Within SevenNet-l3i5 (machine-learned potential), scandium monosulphide (P63/mmc, No. 194) is found to have a mean atomic volume of 18.0 Å³ per atom. In experiments on ScS (Fm-3m), the volume is 17.23 Å³/atom (diffraction).
Within rVV10, Zr3SSe5 (P3m1, No. 156) (+1% (0001) biaxial strain) is found to have a mean atomic volume of 25.9 Å³ per atom.
Ga2In2TeSe2S (Cm, No. 8) was studied in rVV10, where its mean atomic volume equals 28.9 Å³ per atom.
Within PET-OMAD-S (machine-learned potential), Cu3NaS2 (P-3m1, No. 164) is found to have a mean atomic volume of 20.1 Å³ per atom.
Sn3AuSr (I4mm, No. 107) was studied in r2SCAN meta-GGA, where its mean atomic volume equals 27.8 Å³ per atom.
TiWSe3Te (P3m1, No. 156) (-3% (0001) biaxial strain) was studied in HSE06+D3(BJ), where its mean atomic volume equals 19.7 Å³ per atom.
Cs2SeI4 (I4/mmm, No. 139) was studied in WC, where its mean atomic volume equals 49.9 Å³ per atom.
MoV (Pm-3m, No. 221) was studied in optB88-vdW, where its mean atomic volume equals 14.5 Å³ per atom.
Within DFT (PBEsol), YCu2ScO4 (P-3m1, No. 164) is found to have a mean atomic volume of 13.8 Å³ per atom.
Zn4Hg4Se7S (P1, No. 1) was studied in Stillinger-Weber (force field), where its mean atomic volume equals 24.9 Å³ per atom.
Within PET-OMat-S+D3(BJ) (machine-learned potential), AuCs2Cl (Cmcm, No. 63) (-1.2% (001) biaxial strain) is found to have a mean atomic volume of 40.6 Å³ per atom.
ZnNiLa2 (R3m, No. 160) was studied in MACE-MPA-0 (machine-learned potential) (remark: doubtful: it relaxed to a cell whose proportions differ from the given one's by over 8%), where its mean atomic volume equals 23.9 Å³ per atom.